TiZrSr2O6 (space group Amm2) (relaxed from orthorhombic Amm2) was studied in MACE-MPA-0 (machine-learned potential), where its wavenumber of the lowest-lying optical phonon at the Brillouin zone centre (negative if imaginary) equals 62.37 cm⁻¹. SnGeSiN4 (space group Cm) was studied in GGA-PBEsol, where its conduction-band effective mass equals 0.28 m_e. Na2PtC2 (space group P-3m1) was studied in r²SCAN, where its theoretical Eg^dir equals 0.548 eV. GeSi5N8 (space group Pm) (-4.5% biaxial strain in the (001) plane) was studied in PET-MAD-S 1.6 (machine-learned potential), where its average volume per atom equals 10.1 Å3/atom. Within PET-OMat-S (machine-learned potential), SnCd5 (space group R32) ((0001) biaxial strain, ε = +1%) is found to have an average volume per atom of 24.4 Å3/atom. Within PET-MAD-S 1.6 (machine-learned potential), rock-salt ScN (space group Fm-3m) (+2.4% uniaxial strain along [110]) (remark: without LO-TO splitting) is found to have an ω_max(Γ) of 380 cm⁻¹. As measured, ScN (Fm-3m) has a highest zone-centre phonon of 340.7 cm⁻¹ (film, spectroscopic ellipsometry). Rb2Pd3Se4 (space group Fddd) (+2% uniaxial strain along [010]) was studied in PET-MAD-S 1.6 (machine-learned potential), where its E(ε) − E(0) equals 0.779 meV atom⁻¹ and its stress along the uniaxial loading direction (positive for tension) equals 0.443 GPa. CaLiHSiO4 (space group P2_1) was studied in PBE0@PBE, where its theoretical Eg^dir equals 7.816 eV. Within GFN1-xTB (tight binding), SnGe4Si7 (space group Cm) (ε_[010] = +1.5%, uniaxial) is found to have a theoretical E_gap of 0.20 eV. Within PBE+D3(BJ), Mo2S2SeTe (space group P3m1) is found to have an a-axis lattice constant of 3.262 Å, a unit-cell edge length c of 12.56 Å, a D_calc of 6.638 g/cc and a mean NN distance of 2.479 Å. Mo2WNbS8 (space group Pmm2) was studied in GFN1-xTB (tight binding), where its bulk modulus K equals 54 GPa. Within GGA-PBE, Zr3O (space group R-3c) is found to have an average volume per atom of 18.1 Å3/atom. When it is measured, the volume is 17.83 Å³/atom (diffraction). Within HSE06@PBE, cubic AlLaO3 (space group Pm-3m) (ε_[110] = +1.5%, uniaxial) is found to have a theoretical E_gap of 4.95 eV. In the lab, unstrained AlLaO3 (R-3c) shows a band gap of 5.6 eV (single crystal, optical measurement). Within GGA-PBEsol, Pb3SeTe2 (space group P-3m1) is found to have a D_calc of 8.352 g/cc, a mean NN distance of 3.141 Å, an a-axis lattice constant of 4.475 Å, a unit-cell edge length c of 10.96 Å and an average distance from the Pb site to its 6 nearest neighbors of 3.165 Å. Ni3Cu3Sn2 (space group Pm) was studied in DFT-LDA, where its DOS within ~0.2 eV of EF equals 0.476 states/eV per atom. IrCoSi2 (space group P21) (-1.2% uniaxial strain along [001]) was studied in GGA-PBEsol, where its a-axis lattice constant equals 4.585 Å, its b-axis lattice constant equals 4.613 Å, its unit-cell edge length c equals 4.524 Å, its D_calc equals 10.67 g/cc, its mean NN distance equals 2.351 Å and its min. Ir–1NN distance equals 2.399 Å. AlInO3 (space group R3c) ((11-20) biaxial strain, ε = +3%) was studied in PET-MAD-S 1.6+D3(BJ) (machine-learned potential), where its average volume per atom equals 10.5 Å3/atom. TiAl3O6 (space group R3) was studied in r²SCAN, where its DOS within ~0.2 eV of EF equals 0.419 states/eV per atom, its spin polarisation near the Fermi level equals 100 % and its maximum site-projected spin moment equals 0.908 Bohr magnetons. Within r²SCAN, Fe4RhCo3 (space group P4/mmm) is found to have an average volume per atom of 12.0 Å3/atom. Within PBE+U, VMgGeO5 (space group P-1) is found to have a heat of formation of -2.50 eV/atom. Within HSE06@PBE, AlInN2 (space group P3m1) ((11-20) biaxial strain, ε = +1%) is found to have a theoretical Eg^dir of 1.906 eV. Measurements on Al0.5In0.5N (alloy, wurtzite, P63mc) find an optical gap of 2.56 eV (film, sputtered on sapphire, degenerate n-type 10^20-10^21 cm-3, Burstein-Moss shifted). Hf3ZrMoWN6 (space group R3) (+2.4% biaxial strain in the (0001) plane) was studied in r²SCAN, where its DOS within ~0.4 eV of EF equals 0.442 states/eV per atom, its E(ε) − E(0) equals 18.72 meV atom⁻¹ and its average in-plane stress (σxx + σyy)/2 (tensile > 0) equals 10.25 GPa. Within TPSS, a freestanding sheet of Ti2HfSe6 is found to have an electron work function of 5.24 eV. Within PBE+D3(BJ), Pd3P2S8 (space group P-3m1) (ε_[1-100] = -3%, uniaxial) is found to have a theoretical Eg^dir of 1.547 eV.